Computed values

Formula & Symmetry & Case & experiment & Functional & Remark & Result \\
\hline
tetragonal MgZnPb$_{2}$Bi$_{4}$ & P4/mmm & periodic 1/1 multilayer & - & DFT-PBEsol & - & mean atomic volume 27.6 A^3/atom \\
trigonal HfTiNi$_{3}$CuGa$_{2}$ & P3m1 & periodic 2/2 multilayer & - & r2SCAN-L & doubtful: it includes the strain energy of another functional's geometry & enthalpy of formation -0.48 eV per atom \\
tetragonal Fe$_{2}$Co$_{4}$ZnSi & P4/mmm & periodic 1/1 multilayer & - & hybrid DFT (HSE06) & - & average DOS within approximately ±0.4 eV of the Fermi level 0.395 states/eV per atom; spin polarisation of the electronic states near the Fermi level -35.91 %; largest on-site spin moment 3.153 μB \\
hexagonal FeCoPt$_{2}$Ni$_{2}$ & P$\bar{6}$m2 & periodic 1/1 multilayer & - & WC & doubtful & E$_{MAE}$ (easy axis > 0) -2.227 meV atom⁻¹; uniaxial magnetocrystalline anisotropy constant K$_{u}$ (positive for easy axis) -28.93 MJ/m³ \\
Na2Cu2BrClI2 & P3m1 & 1 + 1 superlattice & - & r2SCAN+D4 & - & hole eff. mass (directional harmonic avg.) 0.802 m_0 \\
K6OSe2 & P-3m1 & - & - & mTASK & doubtful & hole eff. mass (directional harmonic avg.) 7.654 m_0 \\
CuNiAlB2 & Cmmm & 1 + 1 superlattice & - & r2SCAN-L & doubtful: it includes the strain energy of another functional's geometry & enthalpy of formation 0.03 eV per atom \\
GeSb2Se4 & - & sheet & - & MACE-MPA-0 (machine-learned potential) & doubtful: it includes the strain energy of another functional's geometry & enthalpy of formation -0.23 eV per atom \\
cubic Rb$_{2}$InCuCl$_{6}$ & Fm$\bar{3}$m & - & - & r2SCAN+D3(BJ) & doubtful: the gap is so narrow that the bands may be crossed or inverted & calculated energy gap 0.10 eV \\
Te2As2S & - & sheet & - & DFT (LDA) & - & VBM depth below vacuum 5.11 eV \\
NbSeS & P3m1 & 4 + 4 superlattice & - & DFT (LDA) & - & calculated energy gap 0.00 eV \\
LuScMn2Ru2Si4 & C222 & - & - & vdW-DF2 & - & average DOS within approximately ±0.4 eV of the Fermi level 0.486 states/eV per atom; spin polarisation of the electronic states near the Fermi level -2.15 %; largest on-site spin moment 2.528 μB \\
rock-salt GaTe & Fm-3m & - & - & DFT-PBEsol & - & average DOS within approximately ±0.4 eV of the Fermi level 0.399 states/eV per atom \\
Ti2ZnN & R-3m & - & - & RPA@r2SCAN & - & enthalpy of formation -1.02 eV per atom \\
GaBiAl2O6 & R3 & 1 + 1 superlattice & - & DFT (r2SCAN) & - & electron band mass 0.60 m_0 \\
orthorhombic ZrTiTa$_{2}$V$_{4}$Ge$_{4}$ & Pmm2 & periodic 1/1 multilayer & - & AM05 & - & average DOS within approximately ±0.4 eV of the Fermi level 0.531 states/eV per atom \\
MnPtNi6 & P4/mmm & 1 + 1 superlattice & - & OFR2 & - & calculated energy gap 0.00 eV \\
orthorhombic Sn$_{2}$MoWO$_{8}$ & Imm2 & periodic 1/1 multilayer & - & DFT (LDA) & - & magnetic moment per atom 0.26 Bohr magnetons per atom \\
hexagonal Ir$_{2}$GaSn & P$\bar{6}$m2 & - & - & DFT-PBEsol & - & average DOS within approximately ±0.4 eV of the Fermi level 0.479 states/eV per atom \\
monoclinic Cs$_{2}$AuCuSe$_{2}$ & C2/m & - & - & SOGGA & doubtful & hole eff. mass (directional harmonic avg.) 0.443 m_0 \\
orthorhombic TiPtSi & Pnma & - & a = 6.335, b = 3.801, c = 7.336 Å (powder XRD, on the paper's own axes) & DFT (r2SCAN) & - & a-axis length 6.356 Å; cell parameter along the b axis 3.795 Å; unit-cell edge length c 7.350 Å; ρ 10.15 g/cm3; nearest-neighbor distance averaged over all atoms 2.470 Å; Ti–neighbour distance averaged over the 15 closest atoms 2.950 Å \\
cubic perovskite CaNbO3 & Pm-3m & - & - & DFT-PBEsol & - & K$_{0}$ 192 GPa \\
hexagonal Ti$_{4}$AlGaO$_{2}$ & P$\bar{6}$m2 & periodic 1/1 multilayer & - & SevenNet-0 (machine-learned potential) & - & Hill shear modulus 46.54 GPa; VRH-averaged elastic modulus E 125.3 GPa; highest Γ-point phonon frequency of the simulation cell 356.0 cm-1; ν$_{H}$ 0.346; longitudinal sound velocity v$_{l}$ (polycrystalline) 6.234 km/s; isotropic aggregate V$_{S}$ 3.021 km/s \\
cubic ordered Mg$_{0.75}$Zn$_{0.25}$S & P$\bar{4}$3m & - & - & vdW-DF2 & - & strong-absorption edge at α = 10 × 10⁴ cm⁻¹ 3.624 eV; optical reflectivity at a wavelength of 589 nm 16.18 %; real refractive index (589 nm) 2.346; k at 589 nm 0.000; real refractive index (193 nm) 2.076; k at 193 nm 1.855 \\
tetragonal BaAu$_{2}$Al$_{2}$ & P4/nmm & - & - & rSCAN & - & calculated energy gap 0.00 eV \\
tetragonal Sc$_{4}$Hf$_{2}$TlIn & P4/mmm & periodic 2/2 multilayer & - & HISS & - & average DOS within approximately ±0.4 eV of the Fermi level 0.751 states/eV per atom \\
cubic HfFeAg$_{4}$ & F$\bar{4}$3m & - & - & MGGAC & - & average DOS within approximately ±0.4 eV of the Fermi level 0.867 states/eV per atom; spin polarisation of the electronic states near the Fermi level -45.87 %; largest on-site spin moment 3.122 μB \\
tetragonal MnCu$_{4}$ZnIn$_{2}$ & P4/mmm & - & - & HISS & - & average DOS within approximately ±0.4 eV of the Fermi level 0.205 states/eV per atom; spin polarisation of the electronic states near the Fermi level -11.35 %; largest on-site spin moment 4.418 μB \\
FeCo2Zn & Fm-3m & - & - & DFT-PBEsol & - & average DOS within approximately ±0.4 eV of the Fermi level 0.765 states/eV per atom; spin polarisation of the electronic states near the Fermi level -28.82 %; largest on-site spin moment 2.579 μB; E$_{MAE}$ (easy axis > 0) 0.000 meV atom⁻¹; uniaxial magnetocrystalline anisotropy constant K$_{u}$ (positive for easy axis) 0.000 MJ/m³; orbital magnetic moment μ$_{L}$ of the most magnetic species 0.049 μB \\
tetragonal Ba$_{4}$GeP & P4/mmm & - & - & HSEsol & - & mean atomic volume 38.9 A^3/atom \\
orthorhombic Mg$_{2}$SiGeO$_{6}$ & Amm2 & periodic 2/2 multilayer & - & DFT-PBEsol & - & enthalpy of formation -2.44 eV per atom \\
CrAs2 & P63/mmc & - & - & DFT (r2SCAN) & - & a-axis length 3.363 Å; unit-cell edge length c 10.53 Å; ρ 6.502 g/cm3; nearest-neighbor distance averaged over all atoms 2.403 Å; Cr–neighbour distance averaged over the 6 closest atoms 2.403 Å \\